Simulation summary

Formula, Space group, lab value, Method, Volume [Å³ per atom]
tetragonal AuHf2, I4/mmm, volume = 20.19 Å³/atom (diffraction), PET-OMat-S (machine-learned potential), 20.6
InAlP2, Pmn21, -, r2SCAN, 22.9
orthorhombic As2Ga2In2PSb, Pmm2, -, PBEsol, 26.1
tetragonal Cu2Mg, I41/amd, Cu2Mg (Fd-3m): volume = 14.42 Å³/atom (diffraction), r2SCAN, 14.0
IrAgTe4, P21/c, -, PBEsol, 24.4
WO3, R-3m, WO3 (P21/c): volume = 13.22 Å³/atom (diffraction), PBEsol, 13.8
Hf3TiO8, I-42m, -, PBE, 11.0
orthorhombic ordered Ge0.125Si0.875, Fmm2, -, PET-MAD-S 1.6 (machine-learned potential), 20.5
B1 HfN, -, volume = 11.53 Å³/atom (diffraction), PBEsol, 11.3
rhombohedral Fe3Mn, R-3m, -, MEAM (force field), 11.9
AgBr, F-43m, AgBr (Fm-3m): volume = 24.07 Å³/atom (diffraction), PBE, 31.4
CdHg3Te4, P-43m, -, revTPSS, 35.5